Calculated properties

## cubic spinel zinc gallate, +1% biaxial strain in the (001) plane
optB88-vdW results
calculated energy gap: 2.56 eV

## monoclinic Pt2Sn3 (P21/m), -1.5% biaxial strain in the (010) plane
r2SCAN results
mean density of states in a window of roughly ±0.2 eV centred on E_F: 0.315 states/eV per atom
strain energy E_s: 3.772 meV atom⁻¹
avg. in-plane stress (+ = tension): -1.624 GPa

## monoclinic Cu3AgCd2Si2Se8 (C2)
r2SCAN results
directionally averaged hole effective mass (harmonic mean): 0.317 m_e

## 1T-silicon ditelluride
HSE06+D3(BJ) results
average Fermi velocity: 5.688 10⁵ m/s

## triclinic K2H4CoS2O10 (P-1)
HSE06 results
calculated energy gap: 4.88 eV

## Co2Rh3Al4 (Pmmm)
PET-OMat-S (machine-learned potential) results
V/N: 16.4 Å³/atom

## orthorhombic YbRuS3 (Pnma)
SevenNet-0 (machine-learned potential) results
remark: doubtful: it relaxed to a cell whose proportions differ from the given one's by over 8%; without LO-TO splitting
highest phonon wavenumber at q = 0 (without LO–TO splitting): 375 cm-1

## tetragonal MgNi6Ga (P4/mmm)
HSE06 results
polycrystalline transverse sound velocity: 2.913 km s⁻¹
θ_D from elastic constants: 428.1 K

## Rh3Ag2Cu2 (I4mm)
SevenNet-0 (machine-learned potential) results
min. optical phonon freq. at Γ (imag. as negative): 52.09 cm-1

## monoclinic Y6AsP4Bi (C2/m), +1.6% uniaxial strain along [001], other dimensions held
r2SCAN results
average nearest-neighbor distance: 2.843 Å
shortest Y–neighbor distance in the first coordination shell: 2.800 Å
first-shell Y bond distance (max.): 3.049 Å

## rhombohedral Ga5Al3As8 (R3m), -1% uniaxial strain along [11-20]
PBEsol results
calculated energy gap: 0.69 eV

## orthorhombic Pt2Ni3IrAl6 (Amm2)
MS-B86bl results
remark: doubtful: it includes the strain energy of another functional's geometry
ΔH_f: -0.84 eV/atom

## trigonal NaBaLaBr6 (P3), +1% biaxial strain in the (0001) plane
HSE06 results
remark: doubtful
directionally averaged hole effective mass (harmonic mean): 0.912 m_e

## orthorhombic cupric oxide (Cmce), -0.5% uniaxial strain along [100]
LDA results
mean density of states in a window of roughly ±0.2 eV centred on E_F: 0.719 states/eV per atom

## antiperovskite Sc3InN (Pm-3m), -1.2% biaxial strain in the (111) plane
r2SCAN results
lattice parameter a: 4.436 Å
ρ: 5.018 g/cm³
average nearest-neighbor distance: 2.398 Å
shortest Sc–neighbor distance in the first coordination shell: 2.218 Å
first-shell Sc bond distance (max.): 2.218 Å
strain along the (111) plane normal: 0.547 %
lab value: unstrained Sc3InN (Pm-3m): a = 4.448 Å (diffraction)

## monoclinic GeSb2SeTe3 (Pm), -1% biaxial strain in the (001) plane
HSE06 results
calculated minimum direct energy gap: 0.472 eV

## hexagonal Y2TiAu6 (P6/mmm)
PBEsol+DMFT results
largest local d moment surviving at long times in the paramagnet: 0.587 μB
highest instantaneous on-site magnetic moment of the d electrons: 1.768 μB
mass enhancement factor: 1.200

## RhCu3 (I4/mmm), +3.6% shear strain between [100] and [001]
MS-B86bl results
mean density of states in a window of roughly ±0.2 eV centred on E_F: 0.699 states/eV per atom
average Fermi velocity: 2.131 10⁵ m/s

## tetragonal Y2Pt4ZnPb3 (P-4m2), on the lattice of Y2Pt4ZnGa3
r2SCAN results
mean density of states in a window of roughly ±0.2 eV centred on E_F: 0.490 states/eV per atom

## La9Mn2Sn3 (P-3m1)
PET-OMat-S (machine-learned potential) results
V/N: 30.5 Å³/atom

## InGa3Al2As2Sb4 (P1), +1% uniaxial strain along [010]
HSE06 results
calculated energy gap: 0.96 eV

## tetragonal TaRu2Al5 (I4/mmm), at 6 GPa
HSE06 results
mean density of states in a window of roughly ±0.2 eV centred on E_F: 0.484 states/eV per atom
VRH shear modulus G: 105.8 GPa
aggregate Young's modulus Y (VRH): 265.5 GPa
elastic stiffness coefficient c11: 343.9 GPa
elastic stiffness coefficient c12: 107.4 GPa
elastic stiffness coefficient c13: 121.5 GPa

## SrCaNb2O6 (Pmn21), +0.75% uniaxial strain along [010]
r2SCAN results
lattice parameter a: 7.967 Å
b-axis lattice constant: 5.712 Å
cell parameter along the c axis: 5.597 Å
ρ: 5.339 g/cm³
average nearest-neighbor distance: 2.124 Å
shortest Sr–neighbor distance in the first coordination shell: 2.543 Å

## tetragonal In2CS (I-42d), +3% uniaxial strain along [110]
r2SCAN results
electron effective mass m*: 0.09 m_e

## tetragonal Cu3SbTe4 (I-42m), +2% biaxial strain in the (001) plane
HSE06 results
calculated energy gap: 0.00 eV

## orthorhombic Ba2ScBiZr2O9 (Cmmm)
r2SCAN results
strong-absorption onset (α = 10 μm⁻¹): 3.005 eV
reflectivity at 589 nm: 18.79 %
refractive index at 589 nm: 2.530
extinction coefficient at 589 nm: 0.000
refractive index at 193 nm: 2.223
extinction coefficient at 193 nm: 1.239

## tetragonal La2Cr2CSi2 (I4/mmm)
PBEsol results
ΔH_f: -0.48 eV/atom

## orthorhombic Hf2Ir5Mn (Amm2)
r2SCAN results
V/N: 15.5 Å³/atom

## tetragonal Al2GaP2As (I4mm), +1.5% biaxial strain in the (110) plane, other dimensions held
HSE03 results
calculated energy gap: 0.00 eV

## orthorhombic YAuOS (Cmme), on the lattice of LaAuOS
mBEEF results
calculated minimum direct energy gap: 0.894 eV

## rhombohedral Ga2Al2As3Sb (R3m), on the lattice of Ga2Al2P3Sb
HSE06 results
calculated minimum direct energy gap: 1.155 eV

## tetragonal CrRu5Si4 (P4/mmm)
r2SCAN results
remark: not the ground state; doubtful
near-E_F spin polarization: 62.03 %